Calculated properties

When ZnGe4Se5 (R3m) is calculated with r²SCAN with independent particles and HSE06's gap, at long wavelengths, the independent-particle birefringence Δn in the long-wavelength limit is 0.181 and the n(0) (IPA) is 4.05.

We ran r²SCAN+rVV10 on tetragonal magnesium copper antimonide (MgCuSb) (I-4c2, #120) and found that its mass per unit volume is 5.97 g/cm³, its formation energy ΔEcp relative to the most competing phases is 56 meV per atom and its E_coh is 3.19 eV/atom.

We ran PBEsol on trigonal Mg2CaSi4As6 (P312, #149) and found that its modulus of rigidity is 36 GPa and its Young's modulus (Y) is 91 GPa.

When tetragonal AlPTe4 (P-42c, #112) is calculated with r²SCAN+rVV10, the formation energy is -0.1 eV/atom.

When a (111)-oriented surface of cubic MgPdSn intermetallic (F-43m, #216) is calculated with PBEsol, the surface energy per unit area is 0.9 J/m^2.

When tetragonal zinc aluminum tin nitride (ZnAl2SnN4) (P-42m, #111) (temperature: 300, grain: 20) is calculated with HSE06, the lattice thermal conductivity along the c axis at room temperature (BTE, HSE06) is 63.70 W/(m K).

We ran r²SCAN+U on spinel Fe2MgO4 (110) and found that its surface energy per unit area is 1.6 J/m^2.

When monoclinic In4Sc2Na3K3O12 (C2/m, #12) is calculated with AMSET (on r²SCAN's bands), the μe in the photodiode is 103.1 cm² V⁻¹ s⁻¹ and the μh (photodiode) is 10.5 cm² V⁻¹ s⁻¹.

When cubic Sc3TiCo4 intermetallic (Im-3m, #229) is calculated with r²SCAN, Reuss's bound at 300 K, the bulk modulus (Reuss bound) at room temperature calculated with r²SCAN is 107.8 GPa.

When triclinic Cu7B6Se6 (P-1, #2) is calculated with r2SCAN, the atomic volume is 15 Å³ per atom.

We ran r2SCAN on monoclinic CaSrNaGeN3 (11-1) (C2/m, #12) and found that its VBM depth below vacuum is 2.6 eV.

We ran r2SCAN on spinel Rh2CoO4 and found that its largest site-resolved magnetic moment is 2.38 μ_B, its saturation magnetization is 0.00 T and its magnetic energy difference ΔE = E_other − EFM (lowest-energy other order) is -10 meV per magnetic atom. Experiment gives it an ordered moment of 3.11 μB (for Co, at 4 K, by neutron diffraction, on a powder).

We ran r2SCAN on Ba2Ta5Nb10O32 (R3) and found that its calculated Eg is 0.2 eV.

We ran r2SCAN on monoclinic mercury molybdenum oxide (Hg2MoO4) (P2/c, #13) and found that its magnetization M is 0.0 Bohr magnetons per atom.

We ran r2SCAN on orthorhombic calcium lead zirconium oxide (CaPbZr2O6) (Pmc21, #26) and found that its modulus of rigidity is 75 GPa and its Young's modulus (Y) is 186 GPa.

When cubic bismuth titanium oxide (Bi3Ti3O11) (Pn-3, #201) is calculated with r²SCAN, with independent particles, the film k at 248 nm is 1.37 and the film refractive index at 248 nm is 2.70.

When hexagonal molybdenum nitride (Mo3N2) (P63/mmc, #194) is calculated with r2SCAN, the mass per unit volume is 9.31 g/cm³, the formation energy ΔEcp relative to the most competing phases is 95 meV per atom, the E_coh is 5.64 eV/atom and the N(EF) is 0.63 per eV per atom.

We ran r²SCAN's bands fitted to HSE06's (with spin-orbit coupling) on chalcopyrite SnBeAs2 (temperature: 600, bands: hse06, carriers: electrons, doping: 19) and found that its bandgap of the input band structure (HSE06 with SOC) is 1.14 eV.

When ScHfN2 (I41/amd) is calculated with r2SCAN, the ρph(300 K) along the best-conducting direction (r2SCAN) is 10.59 μΩ-cm.

When alpha-CuI2O6 is calculated with r²SCAN+U, the calculated Eg is 2.3 eV.

When tetragonal Nb2BaKO5F (P4/mmm, #123) is calculated with r2SCAN, the signed spin polarisation of the current (majority +, minority −) is 0.00 %, the ħω_p (minimum over directions) is 0.89 eV, the ħω_p (largest principal component) is 4.76 eV, the resistivity scaling figure of merit ρ0 × λ is 20.8 10⁻¹⁶ Ω m², the best-axis ρλ product is 14.1 10⁻¹⁶ Ω m² and the ρλ along the worst axis is 386.6 10⁻¹⁶ Ω m².

When monoclinic Ag3Cd2In intermetallic (P2/c, #13) is calculated with r2SCAN, the modulus of rigidity is 27 GPa and the Young's modulus (Y) is 73 GPa.

We ran r²SCAN+rVV10 on tetragonal Mg4Te3Br2 (I-4m2, #119) and found that its modulus of rigidity is 10 GPa and its Young's modulus (Y) is 27 GPa.

When tetragonal nickel aluminum germanide (NiAl8Ge) (P4/mmm, #123) (spin-orbit: if heavy) is calculated with isotropic Eliashberg theory in r²SCAN, the superconducting critical temperature Tc from the isotropic Eliashberg equations is 1.2 K.

When tetragonal Al2ZnGeN4 (I-42m, #121) is calculated with HSE06, the formation energy is -0.9 eV/atom.

When the (100) surface of CoNi2Si6 (Immm) (no spin) is calculated with r2SCAN, the surface energy per unit area is 1.6 J/m^2.

We ran r2SCAN on Li2CdZnIn2As2P2 (Fmm2) and found that its formation energy is -0.5 eV/atom.

We ran r2SCAN on orthorhombic thorium nickel germanide (Th3Ni4Ge4) (Immm, #71) and found that its magnetization M is 0.0 Bohr magnetons per atom.

We ran HSE06 with independent particles on tetragonal scandium niobium oxide (ScNbO4) (I41md, #109) (wavelength: 193) and found that its linear absorption coefficient at a wavelength of 193 nm from HSE06 hybrid-functional bands is 78.98 per μm, its ε∞ (HSE06-IPA) is 4.52 and its Vd (HSE06 bands) is 26.3.

We ran r2SCAN on a (21-31)-oriented surface of rhombohedral MoZnGa3 intermetallic (R-3m, #166) and found that its surface energy per unit area is 0.8 J/m^2.

We ran r2SCAN on orthorhombic lead titanium oxide (PbTi2O5) (Pbam, #55) and found that its modulus of rigidity is 61 GPa and its Young's modulus (Y) is 161 GPa.

We ran r2SCAN on orthorhombic Zr2O3S (Pca21, #29) and found that its mass per unit volume is 5.74 g/cm³, its formation energy ΔEcp relative to the most competing phases is 44 meV per atom and its E_coh is 7.04 eV/atom.